DFT results

HSE06 gives the (110) surface of K2NiF6 (Fm-3m) (8.6 Å film) a mean nearest-neighbor separation of 1.995 Å, an extent of the slab's atomic coordinates along the surface normal of 8.086 Å and a minimum atomic pair distance r_min of 1.757 Å. HSE06 gives Mg3Cd2Zn3Se8 (#6) a calculated largest eigenvalue gap in the neighborhood of the Fermi level of 2.292 eV and a calculated HOMO-LUMO gap of 2.292 eV. r2SCAN gives an arsenic dopant on a molybdenum site in D019 MoCo3 (1 in 6) a length of lattice vector a of 5.050 Å, a cell length c of 4.080 Å, an average distance from the dopant site to its 12 nearest neighbors of 2.522 Å and a relative variation of the volume per atom of -0.708 %. LDA predicts that a neutral tellurium monovacancy (site 3 of 6) in Mg3Cd2HgTe6 (#8) (36-atom cell) has a calculated largest eigenvalue gap in the neighborhood of the Fermi level of 1.104 eV and a calculated HOMO-LUMO gap of 1.104 eV. r2SCAN gives a slab cut parallel to the (001) plane of MoNi2 (about 8 Å thick ({0001} on the underlying hexagonal axes), with Pt for the outermost Ni) an electron work function of 5.31 eV. PBEsol predicts that BaFe2B2O7 (#155) (remark: not the ground state) has a maximum local spin moment of 3.681 μB. rMS-RPBEl gives Ag2Cu(101) (#129) (8.2 Å film) (remark: doubtful: it includes the strain energy of another functional's geometry) a specific surface energy of 1.01 J/m2. When undoped CuAlCl4 (P-42c) is measured, the optical gap is 4.3 eV (powder, diffuse reflectance edge). HSE06 predicts that a sulfur dopant on a chlorine site (site 1 of 4) in beta-cuprous tetrachloroaluminate (1 in 16) has a calculated largest eigenvalue gap in the neighborhood of the Fermi level of 3.067 eV, a calculated HOMO-LUMO gap of 1.426 eV, a net spin magnetic moment per cell of 1 μB and a maximum local spin moment of 0.363 μB.